DFT results

We ran OFR2 on L10 NbIr and found that its bulk modulus is 279 GPa. In the lab, it shows a bulk modulus of 301 GPa (CuAu type).
We ran vdW-DF-cx on AlB2-type MgB2 and found that its bulk modulus is 146 GPa. When MgB2 (P6/mmm) is measured, the bulk modulus is 151 GPa (X-ray powder diffraction in diamond anvil cell).
When A15 V3Si in Pm-3n is calculated with vdW-DF2, the bulk modulus is 176 GPa. As measured, it has a bulk modulus of 176 GPa (300 K).
When calcite-type MgCO3 is calculated with r²SCANh, the bulk modulus is 119 GPa. In experiments on it, the bulk modulus is 113.8 GPa (calcite-type rhombohedral, acoustic measurement).
When pyrochlore-type La2Zr2O7 is calculated with r²SCAN, the bulk modulus is 169 GPa. In experiments on La2Zr2O7 (Fd-3m), the bulk modulus is 171 GPa (pyrochlore, 298 K, value for fully dense material, ultrasonic pulse-echo).
We ran LDA, Reuss's bound, as under hydrostatic pressure on InVO4-III and found that its bulk modulus is 78 GPa. As measured, it has a bulk modulus of 69 GPa (CrVO4-type).
When Ca3Al2Si3O12 garnet is calculated with LDA, the bulk modulus is 177 GPa. In the lab, it shows a bulk modulus of 168 GPa (grossular garnet, adiabatic).
We ran SCAN on otavite (CdCO3) and found that its bulk modulus is 107 GPa. When it is measured, the bulk modulus is 97 GPa (calcite structure, powder, 300 K, high-pressure energy-dispersive XRD).